Computed values

rhombohedral CdCr$_{2}$SnO$_{6}$ in R3; mTASK; magnetization M 0.60 Bohr magnetons per atom
triclinic C$_{14}$H$_{20}$MnN$_{2}$S$_{10}$ in P-1; PBEsol+SOC (remark: doubtful); m$_{h}$* (harmonic average over directions) 3.430 m₀
monoclinic ScB$_{3}$N$_{4}$ in Cm; GFN1-xTB (tight binding); volume per atom 9.0 Å³ per atom
tetragonal Fe$_{7}$Pt$_{2}$Co$_{5}$ in P4/mmm; PET-OMat-S (machine-learned potential); volume per atom 12.2 Å³ per atom
hexagonal Al$_{3}$Y$_{3}$AgCuZn in P-6; PBEsol; volume per atom 19.6 Å³ per atom
MgCdHg2Te4 in P4mm; PET-MAD-S 1.6 (machine-learned potential) (remark: without LO-TO splitting); top zone-centre optical mode 195 cm-1
1T''-VTe$_{2}$ in C2/m; v2-sregTM; mean density of states in a window of roughly ±0.2 eV centred on E$_{F}$ 0.544 states/eV per atom
tetragonal NaHg$_{2}$GaS$_{4}$ in I-42m, +2.25% biaxial strain in the (001) plane; DD-r²SCANH; calculated E$_{gap}$ 1.71 eV
orthorhombic Bi$_{2}$SbS$_{4}$ in Imma, +2% uniaxial strain along [100]; HSE06; volume per atom 26.4 Å³ per atom
β-WB in Cmcm, +1.2% biaxial strain in the (001) plane; r2SCAN; calculated E$_{gap}$ 0.00 eV [experiment: unstrained WB (Cmcm): band gap 0 eV (a metal, no gap)]
tetragonal Sc$_{4}$AsO$_{4}$ in I4/m; MACE-MPA-0 (machine-learned potential) (remark: without LO-TO splitting); top zone-centre optical mode 403 cm-1
tetragonal Li$_{2}$MgSnS$_{4}$ in I-4; PET-MAD-S 1.6 (machine-learned potential); second-order elastic constant C$_{44}$ 26.96 GPa; ν$_{VRH}$ 0.307; longitudinal acoustic velocity (polycrystalline average) 4.844 km s⁻¹; transverse acoustic velocity v$_{T}$ in polycrystalline form 2.557 km s⁻¹; Debye characteristic temperature from elastic data 302.3 K